DFT results

r²SCAN gives the (100) surface of C54 TiGe2 [Fddd] (3.7 Å film) a work function Φ of 4.1 eV.
GGA-PBE gives a neutral vacancy on the Ge sublattice (next to 2 Ge and 2 Si) in Ge5Si [Cm, monoclinic] (30-atom supercell) a mean outward relaxation of the nearest neighbours around the defect of -0.270 Å and a largest host-atom relaxation distance of 0.365 Å.
GGA-PBEsol gives a neutral vacancy on the Zr sublattice in beta-zirconium monosilicide (24-atom supercell) a mean outward relaxation of the nearest neighbours around the defect of -0.057 Å and a largest host-atom relaxation distance of 0.092 Å.
Experiment gives PbSe (Fm-3m) an electron affinity of 4.2 eV. rev-vdW-DF2 predicts that a sheet of PbSe [Cmcm] (1 layer) has an electron affinity of 3.4 eV.
GGA-PBE predicts that a N substitutional on O (next to 4 Zn) in MgCdZn2O4 (magnesium cadmium zinc oxide) [P3m1, trigonal] (1-in-16 replacement) has a unit-cell parameter a of 3.353 Å, a lattice parameter c of 11.02 Å, a mean dopant–neighbour distance over the 4 closest atoms of 1.988 Å and a volumetric strain based on volume per atom of -0.110 %.
GGA-PBE predicts that GaAlSb2 (gallium aluminum antimonide) [R3m, rhombohedral] has a unit-cell parameter a of 4.402 Å and a lattice parameter c of 21.56 Å.
r²SCAN+rVV10 predicts that PbSiGe3C5 [R3m, rhombohedral] (remark: doubtful: it includes the strain energy of another functional's geometry) has a formation enthalpy of 0.5 eV atom⁻¹.
GGA-PBEsol gives LaYTa2O8 (lanthanum yttrium tantalum oxide) [P2, monoclinic] (remark: doubtful: it includes the strain energy of another functional's geometry) a formation enthalpy of -3.3 eV atom⁻¹.
LDA gives a neutral vacancy on the Al sublattice (next to 1 As and 3 P) in Al2PAs [R3m, rhombohedral] (28-atom cell, chemical potentials of the pure elements) (remark: doubtful: it includes the strain energy of another functional's geometry) a defect formation enthalpy ΔHf of 5.2 eV.
PBE+U predicts that the alpha-titanium(III) oxide (0001) surface (9.3 Å thin film) has a density of electronic states g(E) within roughly 0.2 eV on either side of the Fermi level of 0.956 states/eV per atom.
GGA-PBEsol predicts that C2Si3 [Cm, monoclinic] has a formation enthalpy of 0.5 eV atom⁻¹.
GGA-PBE predicts that a (100)-oriented surface of Sr2HfTiO6 (strontium hafnium titanium oxide) [I4/m, tetragonal] (8.5 Å thin film) has an electron affinity of 3.1 eV.
Experiment gives SnO (P4/nmm) an electron affinity of 3.8 eV (printed film about 4 nm thick, UPS). PBE+D3(BJ) predicts that a freestanding sheet of alpha-tin monoxide (4-layer) has an electron affinity of 3.9 eV.
GGA-PBEsol gives the intermetallic MnFe5 (100) surface [C2/m, monoclinic] (13.6 Å thin film) a nearest-neighbor distance averaged over all atoms of 2.365 Å, a film thickness (nucleus to nucleus) of 12.30 Å and a minimum nearest-neighbour distance of 2.291 Å.
Measurements on bulk SnS2 (4-layer polytype, P63mc) find a band gap of 2.22 eV (optical absorption). PBE0@PBE predicts that a freestanding sheet of 4H-tin disulfide (3-layer) has a computed bandgap of 2.9 eV.
GGA-PBEsol predicts that the rocksalt magnesium selenide (110) surface [Fm-3m, cubic] (9.7 Å thin film) has a surface formation energy of 0.9 J m⁻².
PBEsol0 gives Cu3In2AlO6 (copper indium aluminum oxide) [C2/m, monoclinic] a computed maximum gap around the Fermi energy of 2.720 eV and a computed energy gap between occupied and unoccupied states of 2.720 eV.
MACE-MPA-0 (machine-learned potential) predicts that the intermetallic CuAl7 (010) surface [Cmmm, orthorhombic] (17.3 Å thin film) has a surface formation energy of 0.8 J m⁻².
HSEsol gives a vanadium substitutional on Mo (site 3 of 3) in WMo3S4Se4 [Cm, monoclinic] (x_V = 8.33%) (remark: doubtful) a total magnetization of the cell of 0.500 μ_B and a largest on-site spin moment of 0.385 μ_B.
LDA gives Zn4S3Se [Cm, monoclinic] (remark: doubtful: it includes the strain energy of another functional's geometry) a formation enthalpy of -0.9 eV atom⁻¹.
LDA gives a freestanding sheet of 1T-hafnium disulfide [P-3m1, trigonal] (4-layer) an ionization potential of 6.6 eV.
GGA-PBEsol predicts that the (100) surface of TiNbGe2Si2 [C2] (6.5 Å film) has a work function Φ of 4.3 eV.
r²SCAN gives a film, in (111) orientation, of intermetallic Mg3Sc (thickness ~8 Å, Pt replacing the outermost Mg atoms) a work function Φ of 3.6 eV.
PBE+D3(BJ) predicts that a freestanding sheet of AlBN2 has an electron affinity of 2.0 eV.
GGA-PBE predicts that a film, in (010) orientation, of BaSnS2 (barium tin sulfide) (film thickness ~12 Å) has an ionization potential of 3.7 eV.
GGA-PBEsol predicts that a neutral Te-on-Bi antisite (next to 1 Se and 5 Te) in a sheet of Bi2Sb2SeTe5 (20-atom supercell) (remark: doubtful) has a total magnetization of the cell of 0.101 μ_B and a largest on-site spin moment of 0.024 μ_B.
GGA-PBE gives Sr substituting for K (site 1 of 4) in K6BiSbS8 [Cm] (8.33% Sr) a unit-cell parameter a of 11.44 Å, a unit-cell edge length b of 10.98 Å, a lattice parameter c of 7.750 Å, a mean dopant–neighbour distance over the 13 closest atoms of 3.616 Å and a volumetric strain based on volume per atom of -1.955 %.
EAM (force field) gives the intermetallic NiCu2 (100) surface [Immm, orthorhombic] (6.2 Å thin film) a surface formation energy of 2.6 J m⁻².
GGA-PBE gives rhenium (Re) [P63/mmc, hexagonal] a density of electronic states g(E) within roughly 0.4 eV on either side of the Fermi level of 0.737 states/eV per atom.
MACE-MPA-0 (machine-learned potential) gives Al2In2Sb3N [Cmm2] (remark: doubtful: it relaxed to a cell whose proportions differ from the given one's by over 8%) an average volume per atom of 26 A^3/atom.
GGA-PBE predicts that the (100) surface of orthorhombic NiGe [Pnma] (8.0 Å film) has a density of electronic states g(E) within roughly 0.2 eV on either side of the Fermi level of 0.575 states/eV per atom.
GGA-PBEsol predicts that a (001) film of HfC (about 9 Å thick) has a density of electronic states g(E) within roughly 0.2 eV on either side of the Fermi level of 0.156 states/eV per atom.